Calculated properties

Calculations on Ta₂Nb₃Ru (Cmmm, No. 65) with r²SCAN (remark: metallic, and in good metals electrons carry most of the heat) yield a B/G of 2.65, a vl of 5.14 km s⁻¹, a speed of sound (transverse waves) of 2.58 km s⁻¹, a Debye-averaged speed of sound of 2.89 km s⁻¹, a characteristic Debye temperature Θ of 334 K and a κ_min of 0.86 W m⁻¹ K⁻¹.
With r²SCAN, we obtain for Zr₂Ti₅Ni₂Zn (P4/mbm, No. 127) a plasma energy ħω_p of 2.64 eV, a Fermi-surface rms average of vF of 2.13 ×10⁵ m/s, an interconnect figure of merit ρλ of 16.7 ×10⁻¹⁶ Ω m², a minimum plasma frequency of 1.43 eV, a Drude plasma energy (maximum over directions) of 4.10 eV and a ρλ along the most favorable axis of 7.46 ×10⁻¹⁶ Ω m².
Calculations on (H₃O)Br·2H₂O (P1, No. 1) with r2SCAN+rVV10 yield a splitting of the top two valence bands of 0.16 eV.
Calculations on 6-MnP4 (P-1) with r²SCAN yield a B/G of 1.14, a vl of 8.74 km s⁻¹, a speed of sound (transverse waves) of 5.56 km s⁻¹, a Debye-averaged speed of sound of 6.11 km s⁻¹, a characteristic Debye temperature Θ of 746 K and a κ_min of 1.9 W m⁻¹ K⁻¹.
With r2SCAN+rVV10 shifted to the HSE06 gap, we obtain for C₇H₁₅NO₅ (P2₁, No. 4) a long-wavelength index of refraction of 1.61, an optical permittivity ε_opt of 2.58, a n(589 nm) of 1.62, a static electronic birefringence of 0.012, a 589 nm birefringence of 0.012 and an Abbe value of 74.
Calculations on anticotunnite Na₂S with r2SCAN + SOC yield a r2SCAN-calculated gap including spin-orbit effects of 2.89 eV.
Calculations on RbAuI₆ (P-1, No. 2) with r2SCAN+rVV10 shifted to the HSE06 gap yield a computed blueshift of the absorption onset from the bandgap of 0.34 eV, an optical absorption edge at 10 μm⁻¹ (direct transitions only) of 1.91 eV, an absorption coefficient at 589 nm from direct transitions of 22 per μm and an ideal PCE at 0.5 μm absorber thickness (direct transitions only) of 22.1 %.
With r²SCAN, we obtain for Zr4CSe5 (C2/m) an absorption cross section per unit volume of a small sphere in water from 400 to 700 nm of 15 μm²/μm³ and an absorption cross section per unit volume of a small sphere in water from 700 to 1350 nm of 5.1 μm²/μm³.
Calculations on Mg₆Ir₂Pd (P-3m1, No. 164) with r²SCAN yield an imaginary part of the interband dielectric function at 0.5 eV of 46, an imaginary part of the interband dielectric function at 0.75 eV of 52, an imaginary part of the interband dielectric function at 1 eV of 37, an imaginary part of the interband dielectric function at 1.25 eV of 28, an imaginary part of the interband dielectric function at 1.5 eV of 23 and an imaginary part of the interband dielectric function at 2 eV of 15.
Calculations on SrLaAgSeS₂ (Cmcm, No. 63) with r2SCAN + SOC yield a split-off energy Δso of 0.12 eV, a VB spin splitting of 0.00 meV, a spin-splitting parameter α of the valence band of 0.00 eV Å, a SOC-induced conduction-band spin splitting of 0.00 meV and a conduction-band spin-splitting coefficient α of 0.00 eV Å.
Calculations on Te₂Br (Cm, No. 8) with r2SCAN+rVV10 yield a mean Bader basin volume V_Bader of Te of 33.4 Å^3 and a mean Bader basin volume V_Bader of Br of 34.8 Å^3.
With r²SCAN, we obtain for melilite-type Er₂Be₂GeO₇ a me* (∥ ab) of 0.45 m_0 and a me* along c of 0.58 m_0.
Calculations on NiAsS (P2₁/c, No. 14) with r²SCAN yield a volume per atom of 15.7 Å^3/atom. Experimentally, NiAsS (P213) has a volume of 15.28 Å³/atom (diffraction).
Calculations on TlGdSiSe₄ (P2₁, No. 4) with r2SCAN+rVV10 yield an electron effective mass along a direction 7° from the reciprocal axis c* of 2.9 m_0, a me*[010] of 4.3 m_0 and a conduction-band effective mass at 7° from the a axis of 5.8 m_0.
Calculations on Lu₃Ru₂Pd (P4/mmm, No. 123) with r²SCAN yield a mean net atomic charge of Lu from Bader analysis of 1.47 e, a mean net atomic charge of Ru from Bader analysis of -1.55 e and a mean net atomic charge of Pd from Bader analysis of -1.32 e.
Calculations on Sr₂PtSi₃ (Fmmm, No. 69) with r²SCAN yield a shortest Pt–Si bond length of 2.38 Å and a shortest Sr–Si bond length of 3.32 Å.
Calculations on SrCaRh₂Si₂ (P4mm, No. 99) with r²SCAN yield a hyperbolic bandwidth of 0.00 eV and a mean imaginary part of the interband dielectric function from 800 to 2500 nm of 19.
With r²SCAN, we obtain for Mo₂CrB₂ (Immm, No. 71) a μ_0M_s of 0.031 T and a P(EF) of -1 %.
Calculations on Ag₃Ga₂Al₄ (P-1, No. 2) with r²SCAN yield a mean Bader basin volume V_Bader of Ag of 19.7 Å^3, a mean Bader basin volume V_Bader of Ga of 18.0 Å^3 and a mean Bader basin volume V_Bader of Al of 13.6 Å^3.
Calculations on C₁₂H₉BrN₂ (P-1, No. 2) with r2SCAN+rVV10 shifted to the HSE06 gap yield a refractive index at 589 nm in a direction 35° from the b axis of 1.84, a principal refractive index at 589 nm (38° from a) of 2.25 and a principal refractive index at 589 nm (axis inclined 15° to c) of 3.79.
With r2SCAN+rVV10, we obtain for La₂YScO (P4/mmm, No. 123) a shortest Sc–O bond length of 2.12 Å, a shortest La–O bond length of 2.71 Å and a shortest La–Y bond length of 3.44 Å.
Calculations on LaPtCuSn₂ (I-4m2, No. 119) with r²SCAN yield a La-site Vzz of -1.38 ×10²¹ V/m², a La-site field-gradient asymmetry parameter of 0.00, an absolute value of the nuclear quadrupole coupling constant of lanthanum of 6.86 MHz, a maximum lanthanum nuclear quadrupole resonance (NQR) frequency of 1.47 MHz, a Cu-site Vzz of -0.78 ×10²¹ V/m² and a Cu-site field-gradient asymmetry parameter of 0.00.
With r²SCAN, we obtain for Hf2Mn3Al (P63/mmc) a magnetic moment of 0.00 Bohr magnetons per atom.
With r²SCAN, we obtain for HfRh2Zn (Fm-3m) a modulus of elasticity in shear of 83.1 GPa, a Young modulus of 219 GPa, a ν of 0.32, a calculated density of 12.4 g/cc, a bulk modulus under hydrostatic loading of 201 GPa and a universal anisotropy index (5G_V/GR + KV/KR − 6) of 0.18.
Calculations on La₃Rh₂Pd₂Ge₄ (Immm, No. 71) with r²SCAN yield a Pd 4d electron count per atom (filled states) of 9.2, an occupied Pd 4d band centre relative to EF of -3.45 eV, a Ge 4s electron count per atom (filled states) of 1.3, an occupied Ge 4s band centre relative to EF of -8.96 eV, a Ge 4p electron count per atom (filled states) of 2.8 and an occupied Ge 4p band centre relative to EF of -2.93 eV.
With r2SCAN shifted to the HSE06 gap, we obtain for Tl₂CrHf₂S₆ (C2/m, No. 12) a computed blueshift of the absorption onset from the bandgap of 0.13 eV, an optical absorption edge at 10 μm⁻¹ (direct transitions only) of 1.60 eV, an absorption coefficient at 589 nm from direct transitions of 17 per μm and an ideal PCE at 0.5 μm absorber thickness (direct transitions only) of 29.6 %.
With r²SCAN, we obtain for Sc₃NiIr (Pmmn, No. 59) an unscreened Drude plasma frequency ħω_p of 3.21 eV, a minimum principal-axis bare plasma energy ħω_p,min of 2.62 eV, a ħω of the lowest plasmon of 13.61 eV, a solar absorptivity of the opaque material of 46 %, a daylight transmittance of a 10 nm film of 25 % and a hyperbolic bandwidth of 0.00 eV.
Calculations on Ta2PtTe6 (C2/m) with r2SCAN+rVV10 yield a Te 5p electron count per atom (filled states) of 4.2 and an occupied Te 5p band centre relative to EF of -3.18 eV.
With r2SCAN+rVV10, we obtain for Tl₂Hg₂UI₆ (C2/m, No. 12) a magnitude of the spin contribution to the uranium magnetic moment in the presence of SOC of 1.98 μB.
With r2SCAN+U, we obtain for MgMn6SiO12 (I41/acd) a μ_0M_s of 1.35 T.
With r²SCAN, we obtain for La₂Au₃Ga₄Al (P-4m2, No. 115) a stiffness matrix element C11 of 159 GPa, a stiffness matrix element C12 of 47.4 GPa, a stiffness matrix element C13 of 83.5 GPa, a stiffness matrix element C33 of 139 GPa and a stiffness matrix element C66 of 33.4 GPa.
With r²SCAN, we obtain for V₃AuC₂ (P6₃/mmc, No. 194) a C-site Vzz of 0.44 ×10²¹ V/m² and a C-site field-gradient asymmetry parameter of 0.00.